With PBE+D4, we obtain for B$_{4}$PAs$_{2}$Sb (Pmm2) (remark: doubtful: it includes the strain energy of another functional's geometry) a ΔH$_{f}$ of 0.0 eV per atom. With LDA, we obtain for chalcopyrite CdSnSb$_{2}$ a ΔH$_{f}$ of 0.0 eV per atom. Calculations on Pt3Al4 (C2/m) with r²SCAN (remark: doubtful: it includes the strain energy of another functional's geometry) yield a ΔH$_{f}$ of -0.9 eV per atom. With SCAN, we obtain for Li$_{2}$CoRhO$_{4}$ (C2/m) (remark: doubtful: it includes the strain energy of another functional's geometry) a ΔH$_{f}$ of -1.7 eV per atom. Calculations on Hf$_{4}$NbTa$_{5}$Si$_{6}$ (P3) with GGA-PBEsol yield a ΔH$_{f}$ of -0.7 eV per atom. With PET-OMat-S (machine-learned potential), we obtain for TaSi$_{2}$C$_{3}$ (P3m1) a ΔH$_{f}$ of 0.0 eV per atom. With SevenNet-0 (machine-learned potential), we obtain for In$_{2}$Ga$_{2}$As$_{3}$Sb (Pm) a ΔH$_{f}$ of -0.2 eV per atom. With GGA-PBEsol, we obtain for CrTeO₆ (No. 99) a ΔH$_{f}$ of -1.1 eV per atom. With GGA-PBE, we obtain for a sheet of GaSbTe3 a ΔH$_{f}$ of -0.1 eV per atom. With GGA-PBEsol, we obtain for CdZnSe$_{2}$ (P3m1) a ΔH$_{f}$ of -0.6 eV per atom. With GGA-PBE, we obtain for CoAuSn$_{8}$ (C222) a ΔH$_{f}$ of 0.0 eV per atom. Calculations on W$_{2}$MoN$_{3}$ (P$\bar{6}$m2) with LDA yield a ΔH$_{f}$ of -0.6 eV per atom. With GGA-PBEsol, we obtain for TiNiSi$_{4}$ (Amm2) a ΔH$_{f}$ of -0.3 eV per atom. With GGA-PBEsol, we obtain for Mg$_{5}$Se$_{4}$Te (Imm2) a ΔH$_{f}$ of -1.1 eV per atom. With r²SCAN, we obtain for Heusler Ni$_{2}$MnSn (Fm$\bar{3}$m) a ΔH$_{f}$ of -0.3 eV per atom. In the lab, it shows a formation enthalpy of -118.8 kJ/mol (298 K, direct reaction calorimetry). With r²SCAN, we obtain for 24R-silicon carbide (remark: doubtful: it includes the strain energy of another functional's geometry) a ΔH$_{f}$ of -0.4 eV per atom. When SiC (phase not stated) is measured, the formation enthalpy is -65.3 kJ/mol (298 K).